First-principles data

At the PET-MAD-S 1.6+D3(BJ) (machine-learned potential) level, rhombohedral BiSbS₃ (No. 160) shows a volume of 25.0 Å3/atom.
When NaSbO3 (ilmenite, R-3) is measured, the band gap is 3.6 eV. According to HSE03, tetragonal NaSbO₃ (sodium metaantimonate) (No. 127) has a calculated minimum direct band gap of 2.884 eV.
As measured, MoBaO3 (Pm-3m) has a = 4.04 Å (perovskite type) and a density of 7.08 g/cm³ (cubic perovskite, theoretical density). At the DFT-PBE level, cubic perovskite MoBaO₃ (No. 221) shows a unit-cell edge length a of 4.065 Å, a density of 6.954 g/cm³ and a mean nearest-neighbour (NN) spacing of 2.201 Å.
According to PET-OMAD-S+D3(BJ) (machine-learned potential), Sc3In2N5 (R-3m) (-1% uniaxial strain along [0001]) has a strain energy of 1.217 meV/atom and a longitudinal stress in uniaxial tension (+) or compression (−) of -3.354 GPa.
At the DFT-PBE level, rhombohedral LiSbO₃ (lithium metaantimonate) (No. 148) (-4.5% biaxial strain in the (11-20) plane) (remark: doubtful) shows a harmonic average of the effective mass of holes over crystal directions of 3.555 m_0.
According to SevenNet-l3i5 (machine-learned potential), LaZnSbS (P4/nmm) (remark: doubtful: it relaxed to a cell whose proportions differ from the given one's by over 8%; without LO-TO splitting) has a highest optical phonon frequency at Γ of 269 cm^-1.
According to DFT-PBEsol, beta-Fe₂PO₅ has a ΔEf of -1.73 eV per atom.
As measured, Sn (Fd-3m) has a volume of 34.19 Å³/atom (diffraction). At the GFN1-xTB (tight binding) level, α-elemental tin shows a volume of 34.4 Å3/atom.
According to DFT-PBEsol, trigonal ordered GaP₀.₅As₀.₅ (No. 156) has a θD from the mean sound velocity of 374.7 K.
At the r2SCANh level, tetragonal SnTiPb₂O₆ (No. 123) shows a calculated band gap Eg of 2.92 eV.
Measurements on Li2W2O7 (P-1) find a volume of 12.26 Å³/atom (diffraction). According to DFT-PBEsol, triclinic Li₂W₂O₇ (lithium ditungstate) (No. 2) has a volume of 12.4 Å3/atom.
According to DFT-r2SCAN, ZnCdIn4Se8 (C2) (-0.5% uniaxial strain along [001]) has a harmonic average of the effective mass of holes over crystal directions of 0.338 m_0, a strain energy of 0.129 meV/atom and a longitudinal stress in uniaxial tension (+) or compression (−) of -0.247 GPa.
At the LAK level, Ta3NbIr8 (P3m1) shows an average DOS within approximately ±0.4 eV of the Fermi level of 0.798 states/eV per atom.
According to DFT-PBE, In2AlGaP4 (Pm) has a density of 3.982 g/cm³, a mean nearest-neighbour (NN) spacing of 2.426 Å, a unit-cell edge length a of 6.621 Å, a cell length b of 4.038 Å, a c-axis lattice parameter of 7.022 Å and a β angle of the conventional unit cell of 90.10 deg.
According to PBE+U, monoclinic V₃MnAg₂O₁₀ (No. 6) has a unit-cell edge length a of 5.177 Å, a cell length b of 3.645 Å, a c-axis lattice parameter of 11.65 Å and a β angle of the conventional unit cell of 92.20 deg.
At the DFT-PBEsol level, orthorhombic Ga₅N₂P₃ (No. 44) shows a ΔEf of -0.32 eV per atom.